Simulation summary

Calculations on K2ClBr in R-3m with MACE-MPA-0 (machine-learned potential) yield an average volume per atom of 35.1 Å3/atom.
Calculations on AgBaF3 in Pm-3m with GGA-PBE yield an average volume per atom of 19.1 Å3/atom.
Calculations on matlockite (PbFCl) in P4/nmm, no. 129 with AM05 yield an average volume per atom of 20.4 Å3/atom. In experiments on it, the volume is 20.31 Å³/atom (diffraction).
Calculations on Sn2ZnS3 in P-3m1, no. 164 with r²SCAN yield an average volume per atom of 21.6 Å3/atom.
Calculations on NaInO2 in R-3m (+2.4% biaxial strain in the (0001) plane) with SevenNet-0 (machine-learned potential) yield an average volume per atom of 13.3 Å3/atom.
With GGA-PBEsol, we obtain for InSc3O6 in Cm an average volume per atom of 12.2 Å3/atom.
With EAM (force field), we obtain for W5Mo2 in Fmmm, no. 69 (ε_biax = +2.25% in the (100) plane) an average volume per atom of 16.3 Å3/atom.
Calculations on ZrSiC2 in R3m (+0.75% uniaxial strain along [0001]) with WC yield an average volume per atom of 13.2 Å3/atom.
Calculations on NiMn3Te4 in C2/m, no. 12 with MACE-MPA-0 (machine-learned potential) yield an average volume per atom of 22.0 Å3/atom.
Calculations on KFe2BiAs in I4mm, no. 107 (ε_biax = +0.75% in the (100) plane) with WC yield an average volume per atom of 21.3 Å3/atom.
With LDA, we obtain for NiAs-type AlAs in P6_3/mmc, no. 194 an average volume per atom of 17.7 Å3/atom. Measurements on AlAs (F-43m) find a volume of 22.67 Å³/atom (diffraction).
With GGA-PBE, we obtain for RbLiTa2O6 in Amm2, no. 38 (ε_biax = -2% in the (001) plane) an average volume per atom of 12.8 Å3/atom.
With LDA, we obtain for SrNbO2S in P4/mmm, no. 123 an average volume per atom of 15.6 Å3/atom.
With EAM (force field), we obtain for Pt2Cu3Al5 in P4/mmm, no. 123 (ε_biax = -1.5% in the (001) plane) (remark: doubtful: it relaxed to a cell whose proportions differ from the given one's by over 8%) an average volume per atom of 14.8 Å3/atom.
With rVV10, we obtain for WMoTe4 in P2_1/m, no. 11 (ε_biax = -2.4% in the (001) plane) an average volume per atom of 26.3 Å3/atom.
With GGA-PBEsol, we obtain for Sn2GePb2 in Imm2, no. 44 an average volume per atom of 34.9 Å3/atom.
With LDA, we obtain for HfNF in F-43m an average volume per atom of 10.8 Å3/atom.
With SevenNet-l3i5 (machine-learned potential), we obtain for marcasite-type RuAs2 in Pnnm (-1.5% uniaxial strain along [010]) an average volume per atom of 17.2 Å3/atom. When unstrained RuAs2 (Pnnm) is measured, the volume is 16.61 Å³/atom (diffraction).
With rev-vdW-DF2, we obtain for TiReS4 in P-6m2, no. 187 an average volume per atom of 18.2 Å3/atom.
Calculations on AuAgIn2Sn6 in C2, no. 5 with GGA-PBEsol yield an average volume per atom of 24.7 Å3/atom.
Calculations on h-WO3 in P6/mmm, no. 191 (20 GPa) with GGA-PBEsol yield an average volume per atom of 13.6 Å3/atom. In the lab, WO3 (P6/mmm) at ambient pressure shows a volume of 14.99 Å³/atom (diffraction).
With GGA-PBEsol, we obtain for Li2NbBiO6 in R3 (R3 order with 60% unlike pairs) an average volume per atom of 12.2 Å3/atom.
Calculations on GeSi2N4 in Pm, no. 6 (+2% uniaxial deformation along [010]) with PET-OMAD-S (machine-learned potential) yield an average volume per atom of 11.2 Å3/atom.
With GFN1-xTB (tight binding), we obtain for CoNiSi4 in P4/mmm, no. 123 an average volume per atom of 14.2 Å3/atom.